Simulation summary

formula & symmetry & system & lab value & method & remark & result \\
\hline
cubic TiSiO₄ & F-43m & +2.4% [110]/[001] shear strain & - & PBE & doubtful & electron effective mass m* 3.83 mₑ \\
PdSiAs & F-43m & - & - & WC & - & computed electronic band gap 0.00 eV \\
tetragonal ordered Ga₀.₈Al₀.₂P & I-4 & - & - & PBEsol & - & direction-averaged hole mass m_h (harmonic mean) 0.229 mₑ \\
orthorhombic GaAl₂BN₄ & Pmm2 & - & - & optB88-vdW & - & direction-averaged hole mass m_h (harmonic mean) 2.215 mₑ \\
monoclinic NbW₄ & C2/m & - & - & PBEsol & - & heat of formation -0.06 eV/atom \\
InGaNAs & Pm & -1% uniaxial strain along [010] & - & r²SCAN+rVV10 & - & density of states N(E) averaged over approximately E_F ± 0.2 eV 0.095 states/eV per atom \\
hexagonal ZrN & P6₃/mmc & (10-10) biaxial strain, ε = +1.5% & - & PET-OMat-S (machine-learned potential) & - & lowest optical phonon frequency at Γ (imaginary shown as negative) 152.3 cm^-1 \\
tetragonal Hg₃S₂Se & I-4m2 & - & - & PBEsol & - & volume 26.7 Å³ per atom \\
trigonal Ge₅Si₇ & P3m1 & - & - & PBE & - & heat of formation 0.04 eV/atom \\
orthorhombic WTiO₄ & Cmmm & (010) biaxial strain, ε = -1% & - & revPBE & - & density of states at the Fermi level 0.620 states/eV per atom; average in-plane stress (σ_xx + σ_yy)/2 (tensile > 0) -6.130 GPa \\
BiSbTe₃ & - & nanosheet & - & PBE+D3(BJ) & - & computed electronic band gap 0.82 eV \\
monoclinic YFe₂O₄ & C2 & - & - & r²SCAN & - & net magnetic moment μ 0.00 Bohr magnetons per atom \\
tetragonal ordered Mg₀.₂Hg₀.₈S & I-4 & - & - & HSE06 & - & computed electronic band gap 1.16 eV \\
tetragonal Pt₂Si & I4/mmm & uniaxial strain ∥ [001]: +1% & unstrained Pt2Si (ZrH2 type, I4/mmm): a = 3.93, c = 5.92 Å; unstrained Pt2Si (α, ZrH2 type, I4/mmm): density = 15.196 g/cm³ (at 34 at.% Si, X-ray density) & PBE & - & lattice constant a 3.957 Å; lattice constant c 6.078 Å; density 14.60 g cm⁻³; mean distance to the closest neighbouring atom 2.494 Å; shortest center-to-vertex distance in the Si coordination polyhedron 2.494 Å; maximum first-shell bond length around silicon 2.494 Å \\
trigonal TiO₂ & P3₂21 & (0001) biaxial strain, ε = -0.8% & unstrained TiO2 (phase not stated): band gap = 3.03 eV (0 K, direct) & PBE0 & - & computed electronic band gap 5.65 eV \\
NaLiTa2O6 & R32 & - & - & PBE & doubtful & electron effective mass m* 0.60 mₑ \\
zinc-blende InP & F-43m & - & shear modulus = 34.3 GPa (isotropic average of measured elastic constants), Young's modulus = 93.8 GPa (zincblende, isotropic polycrystal average) & PBEsol & - & G_Hill 32.08 GPa; modulus of elasticity (Hill average) 82.91 GPa; relative energy E_rel (reference: R-3m structure) -94.80 meV/atom \\
rhombohedral Sc₂Pt₈AlSb & R3m & P = 3 GPa & - & PBEsol & - & volume 17.0 Å³ per atom \\
hexagonal CsCuBr₃ & P6₃/mmc & - & CsCuBr3 (C2221): volume = 30.98 Å³/atom (diffraction) & PBE & - & volume 32.5 Å³ per atom \\
monoclinic Zn₂HfSnO₆ & P2₁/c & +3% biaxial (010) strain at constant perpendicular cell length & - & PBEsol & - & direction-averaged hole mass m_h (harmonic mean) 1.300 mₑ; energy relative to the unstrained structure 24.18 meV/atom; average in-plane stress (σ_xx + σ_yy)/2 (tensile > 0) 11.32 GPa \\
skutterudite NiSb₃ & - & - & - & SevenNet-0 (machine-learned potential) & - & bulk modulus K 76 GPa \\
tetragonal NiCu₄Zn₅ & P4/mmm & (001) biaxial strain, ε = -0.8% & - & PBE & doubtful & energy relative to the unstrained structure 0.343 meV/atom \\
SbSBr & Pnma & - & volume = 26.01 Å³/atom (diffraction) & PBE+D3(BJ) & - & volume 26.1 Å³ per atom \\
fcc Cu & - & - & volume = 11.58 Å³/atom (diffraction) & PBE+SOC & - & volume 11.8 Å³ per atom \\